Compound & Space group & System & Functional & Remark & Theoretical band-gap energy [eV] & lab value \\
\hline
cadmium mercury zinc selenide (CdHg2Zn2Se5) & Imm2 & - & HISS & - & 1.17 & - \\
WMoAl2N4 & P3m1 & (11-20) surface, 6.0 Å film & HISS & - & 1.16 & - \\
titanium iridium oxide (TiIrO4) & I4_1md & - & r2SCAN+rVV10 & - & 0.00 & - \\
scandium indium sulfide (ScInS3) & Cmc2_1 & sheet, 1 layer & HISS & - & 3.65 & - \\
potassium platinum antimonide (K2PtSb2) & Cmcm & (1 0 0) surface plane, 13.8 Å film & DFT-LDA & doubtful: the cells may differ in a second way, such as a distortion that only some of them made, so their differences needn't come from the stated change & 0.55 & - \\
Rb2MnI6 & Fm-3m & - & HSE & - & 0.00 & - \\
intermetallic FeCo2Pt & - & (100) film, about 7 Å thick, with Cu for the outermost Fe & HISS & - & 0.00 & - \\
KCaBiI6 & P312 & (11-20) surface, 3.9 Å film & HSE & - & 2.91 & - \\
cesium samarium sulfide (CsSmS2) & R-3m & - & HSE & - & 0.00 & - \\
Ga1 In1 S1 Se1 & Pmn2_1 & (1 0 0) surface plane, 7.8 Å film & HLE16 & - & 1.42 & - \\
GaAl2N3 & I-4m2 & (100) surface, 4.7 Å film & r2SCAN+D3(BJ) & - & 1.90 & GaAl2N3 (alloy, P63mc): band gap = 4.87 eV (film, optical transmittance and reflectance) \\
intermetallic LaPd2Sn2 & C2/m & (1 0 0) surface plane, 8.4 Å film & r²SCAN & - & 0.00 & - \\